PBEsol gives ZnVSc2N (P4/mmm) a density of states N(E) averaged over approximately EF ± 0.2 eV of 0.547 states/eV per atom, a spin polarization around the Fermi energy of -11.27 %, a shear modulus (VRH average) of 91.20 GPa, a Young's modulus (Voigt–Reuss–Hill average) of 222.5 GPa, an elastic stiffness c11 of 258.2 GPa and an elastic stiffness c12 of 22.89 GPa.
LDA gives Sn7S5SeTe (R3m) a formation enthalpy of -0.42 eV atom⁻¹.
rVV10 gives MoZrS4 (Pmmn) (uniaxially strained by +3.6% along [100]) (remark: without LO-TO splitting) an ω_max(Γ) of 363 cm-1.
r2SCAN gives Ga3Al2AsBi4 (Imm2) (on the lattice of Ga3Al2AsSb4) a density of states N(E) averaged over approximately EF ± 0.2 eV of 0.017 states/eV per atom.
PBEsol+DMFT predicts that cubic perovskite VCsF3 has a largest local d moment surviving at long times in the paramagnet of 2.970 μB and a maximum instantaneous local moment of a d shell of 3.003 μB.
HSE06+D3(BJ) gives Hf3STe4Se (P1) a calculated E_gap of 0.39 eV.
MACE-MPA-0 (machine-learned potential) predicts that CoFeB2 (Imm2) (remark: without LO-TO splitting) has an ω_max(Γ) of 714 cm-1.
PBEsol predicts that BiBaNa (P4/nmm) has a frequency of the lowest Γ-point optical mode (negative values denote imaginary frequencies) of 42.68 cm-1, a lattice thermal conductivity at room temperature, averaged over x, y and z of 2.246 W/mK, a κL (⊥ c, 300 K) of 2.516 W/mK, a c-axis component of the lattice thermal conductivity tensor at room temperature of 1.707 W/mK and a directionally averaged lattice thermal conductivity at room temperature without isotope scattering of 2.249 W/mK.
r2SCAN predicts that delafossite AlAgO2 (R-3m) (+0.8% (0001) biaxial strain) has an a-axis lattice constant of 2.902 Å, a c-axis lattice parameter of 18.34 Å, a crystallographic density Dx of 6.212 g/cc, a mean NN distance of 1.971 Å, a distance from oxygen to the closest atom in its first coordination shell of 1.925 Å and a longest center-to-vertex distance in the O coordination polyhedron of 2.109 Å. In experiments on unstrained AlAgO2 (R-3m), a = 2.89, c = 18.27 Å.
LDA gives Al2In5As4P3 (R3m) (shear strain of +6.75% between the [1-100] and [0001] directions) a strain energy of 10.77 meV per atom and a tangential stress of 2.080 GPa.
MACE-MPA-0 (machine-learned potential) gives KHSe (R3m) (remark: without LO-TO splitting) an ω_max(Γ) of 2328 cm-1.
GLLB-SC gives 4H-ZnS (+1% [0001] uniaxial strain, lateral dimensions fixed) (remark: doubtful: the result may owe much to the strain of another method's geometry) a calculated E_gap of 3.45 eV. As measured, unstrained ZnS (4H, P63mc) has a band gap of 3.85 eV.
PBEsol gives PbSrP (P4/nmm) a formation enthalpy of -0.68 eV atom⁻¹.
HSE06 gives TiVSi (P4/nmm) (+2% uniaxial strain along [100], other dimensions held) (remark: without LO-TO splitting) an ω_max(Γ) of 411 cm-1.
HISS gives Zn3In3AsP2Te3 (Cm) a mean atomic volume of 27.2 Å³/atom.
HSE06 predicts that ZnNiPtLa (R3m) has a density of states N(E) averaged over approximately EF ± 0.2 eV of 0.378 states/eV per atom and an average Fermi velocity of 5.211 10⁵ m/s.
HSE06 predicts that PbSn2Se2Te (P3m1) (remark: doubtful: the cell may not be fully relaxed) has a calculated E_gap of 0.23 eV.
PBEsol gives SnO2 (I-4) a mean atomic volume of 23.9 Å³/atom. In experiments on SnO2 (P42/mnm), the volume is 11.91 Å³/atom (diffraction).
PBEsol gives CrGe2 (P6222) (lattice fixed to that of CrSi2) (remark: without LO-TO splitting) an ω_max(Γ) of 366 cm-1.
vdW-DF gives AuMg2As (Fm-3m) a frequency of the lowest Γ-point optical mode (negative values denote imaginary frequencies) of 60.95 cm-1.
mTASK predicts that Al2CTe (I-42d) has a hole effective mass (harmonic mean over directions) of 0.442 m_e.
r2SCAN+D3(BJ) predicts that Ta2W2S7Se (P3m1) has a frequency of the lowest Γ-point optical mode (negative values denote imaginary frequencies) of 15.39 cm-1.
MACE-MPA-0 (machine-learned potential) gives Na2CdPbO4 (I-42m) a mean atomic volume of 17.5 Å³/atom.
r2SCAN+rVV10 predicts that AuRu2Y3 (P4/mmm) has a calculated E_gap of 0.00 eV.
HSE06 predicts that Zn2PdBaSi (I4mm) (shear strain of +4.5% between the [110] and [001] directions) has a density of states N(E) averaged over approximately EF ± 0.2 eV of 0.379 states/eV per atom, a strain energy of 4.025 meV per atom and a tangential stress of 1.446 GPa.
PBEsol gives Li3TaO4 (C2/m) (+1% biaxial strain in the (001) plane) a static relative permittivity of 42.4.
PBEsol+D3 predicts that ZnSb2Se (R3m) (lattice fixed to that of ZnSb2Te) (remark: without LO-TO splitting) has an ω_max(Γ) of 211 cm-1.
PBEsol predicts that Mo4W2Nb3 (P-3m1) has a frequency of the lowest Γ-point optical mode (negative values denote imaginary frequencies) of 117.8 cm-1, a ρab (phonon-limited, 300 K) of 4.832 micro-ohm cm, a c-axis ρe-ph at room temperature of 5.788 micro-ohm cm, an electron-phonon interaction constant lambda of 0.237 and an electron mean free path (EMFP) at room temperature of 17.51 nm.
HSEsol+SOC gives NbZrSiC (P63mc) (lattice fixed to that of ZrNbAlC) a density of states N(E) averaged over approximately EF ± 0.2 eV of 0.311 states/eV per atom.
r2SCAN predicts that Lu2CsF7 (Cmmm) has a static relative permittivity of 7.3.
LDA gives Ga2ZnLa (R-3m) a density of states N(E) averaged over approximately EF ± 0.2 eV of 0.385 states/eV per atom and an average Fermi velocity of 5.758 10⁵ m/s.
MACE-MPA-0 (machine-learned potential) predicts that Sr2CN2ClBr (Cm) has a mean atomic volume of 22.6 Å³/atom.